DFT results

Compound  Space group  Case  Method  Volume [Å³/atom]  observed
LiLu2O3H  Immm  -  PBEsol  9.6  -
La2Se3  P21/m  -  PET-OMAD-S (machine-learned potential)  32.0  -
CdBa4  I4/m  -  PET-OMat-S (machine-learned potential)  53.5  -
SnSrN2O8  C2/m  -  r2SCAN  11.7  -
NbHfO4  I41md  -  r2SCAN  12.2  -
Pd4Se  P-421c  -  AM05  15.3  -
Pb2SrBaBr8  P-1  -  LDA  34.4  -
Pb2CdMgP4  I-4  -  LDA  25.4  -
GaGe  Cm  -  PET-MAD-S 1.6 (machine-learned potential)  20.9  -
In4SeS5  Cm  -  r²SCAN+D3(BJ)  23.4  -
Pb2TlRbCl6  R3  -  HSE06  35.0  -
Cs2H2FCl3  Fmm2  -  optB88-vdW  25.8  -
scheelite-type VYO4  I41/a  -  r²SCAN0  11.6  VYO4 (I41/amd): volume = 13.28 Å³/atom (diffraction)
PtTi5  Cmmm  -  HSE06  16.3  -
Hf2La2O7  C2/m  -  r²SCAN+D3(BJ)-ATM  17.9  -
V3C2N  C2/m  -  SOGGA11  9.1  -
GaInS3  Cmc21  -  BEEF-vdW  24.2  -
zinc-blende BP  -  -  r²SCANh  11.6  volume = 11.77 Å³/atom (diffraction)
T′-CuLa2O4  -  -1.5% biaxial strain in the (100) plane  HISS  14.0  unstrained CuLa2O4 (Cmce): volume = 13.63 Å³/atom (diffraction)
MoTaSe2Te2  P3m1  +1.6% biaxial strain in the (0001) plane  r²SCAN+rVV10  24.6  -
GaIn3As4  P-4m2  +0.75% biaxial strain in the (110) plane  LC-ωPBE  25.6  -
Ga5P3Sb2  R3m  -  MS0  23.5  -
SnZn2SiO6  R3  -  CHGNet 0.3.0+D3(BJ) (machine-learned potential)  10.0  -
Bi2SrO6  P-31m  at 12 GPa  PBEsol  14.0  Bi2SrO6 (P-31m) at ambient pressure: volume = 15.77 Å³/atom (diffraction)